| crystal | space group | case | expt. | method | remark | cell volume per atom [Å3/atom] |
|---|---|---|---|---|---|---|
| Hf$_4$Zr$_2$C$_3$N$_3$ | Cm | (010) in-plane biaxial strain of +2.4% | - | GGA-PBE | - | 13 |
| Ru$_6$Ge$_2$Si | P$\bar{6}$ | (0001) in-plane biaxial strain of +0.5% | - | PET-OMAD-S (machine-learned potential) | - | 14 |
| Eu$_4$Ag$_3$InAs$_4$ | P$\bar{6}$m2 | under 1.5 GPa | - | MACE-MPA-0 (machine-learned potential) | - | 24 |
| HfPtSe$_4$ | P$\bar{3}$m1 | - | - | DFT-LDA | - | 22 |
| Nb$_3$Zn | Pmm2 | - | - | GGA-PBEsol | - | 17 |
| Mg$_2$CdZn$_2$O$_5$ | R3m | +3% strain applied along the [0001] axis | - | r²SCAN | - | 13 |
| Li3Sb | Fm-3m | - | volume = 17.75 Å³/atom (diffraction) | GGA-PBE | - | 18 |
| GeSi$_5$ | I$\bar{4}$m2 | under 1 GPa | - | GGA-PBEsol | - | 20 |
| tetragonal SrRuO$_3$ | I4/mcm | (001) in-plane biaxial strain of -1% | unstrained SrRuO3 (Pnma): volume = 12.08 Å³/atom (diffraction) | GGA-PBEsol | - | 12 |
| Ca$_6$AuGa | C2/m | - | - | GGA-PBE | - | 33 |
| Al2AsP | P-4m2 | -3% uniaxial strain along [001] | - | PBE+D3(BJ) | - | 21 |
| orthorhombic tridymite (SiO$_2$) | C222$_1$ | - | volume = 15.08 Å³/atom (diffraction) | Tersoff (force field) | - | 16 |
| Al<sub>2</sub>GaInP<sub>4</sub> | #8 | - | - | r²SCAN | - | 22 |
| Mn$_2$NiZn | P4/mmm | - | - | GGA-PBEsol | - | 12 |
| CsBaClBr2 | P4/mmm | - | - | GGA-PBE | - | 49 |
| HfTa$_2$Nb$_2$C$_5$ | Imm2 | - | - | PET-OMAD-S (machine-learned potential) | - | 11 |
| Y$_3$C$_2$Br | P$\bar{3}$m1 | (0001) in-plane biaxial strain of +1.5% | - | GGA-PBEsol | - | 19 |
| PbSi$_3$C$_2$Ge$_2$ | Pm | - | - | r²SCAN | - | 17 |
| TiZrSe$_4$ | R$\bar{3}$m | under 10 GPa | TiZrSe4 (P2/m) at ambient pressure: volume = 23.13 Å³/atom (diffraction) | PET-OMat-S (machine-learned potential) | - | 19 |
| BaRh2 | Fd-3m | - | - | GGA-PBEsol | doubtful | 19 |
| AgAuBr$_2$ | P3m1 | under 2 GPa | - | PET-MAD-S 1.6+D3(BJ) (machine-learned potential) | - | 25 |
| LaBiScAlO6 | I-4 | - | - | MACE-MPA-0 (machine-learned potential) | - | 12 |
| TaNbN$_2$ | Imm2 | - | - | PET-OMat-S (machine-learned potential) | - | 11 |
| KLaZr$_2$O$_6$ | Pmm2 | - | - | r²SCAN | - | 14 |